First-principles data

Compound, Symmetry, System, Method, Theoretical band-gap energy [eV], experiment
orthorhombic SnTiPb2O6, "Pmm2, No. 25", -, LDA+U, 1.9, -
TaRhCu2, P4/mmm, -, r²SCAN, 0.0, -
monoclinic FeNaO2, "C2/m, No. 12", -, GGA-PBEsol, 0.0, -
monoclinic In2NSb, "Cm, No. 8", "ε = -3.6% along [100], all other strain components zero", r²SCAN, 0.0, -
trigonal Zn5CdO6, "P3m1, No. 156", -, HSE06@PBE, 1.7, -
trigonal ScLaO3, "P3m1, No. 156", -, r2SCAN+rVV10, 4.0, ScLaO3 (Pnma): band gap = 6.0 eV (onset of optical conductivity)
monoclinic ordered InSe0.5S0.5, "Pm, No. 6", "Pm-ordered, unlike-pair fraction 56%", HSE06@PBE, 1.2, -
orthorhombic TiHf2SiO8, "Cmm2, No. 35", -, PBE0, 4.5, -
NbTiSSe3, P3m1, at 3 GPa, GGA-PBE, 0.0, -
galena (PbS), -, -, GW (G0W0@PBE), 0.6, band gap = 0.42 eV (NaCl type)
hexagonal SbVS4, "P-6m2, No. 187", lattice parameters set to SbNbS4 values, HSE, 0.0, -
trigonal SnGe2SiO8, "P3, No. 143", pressurized to 5 GPa, GGA-PBEsol, 3.0, -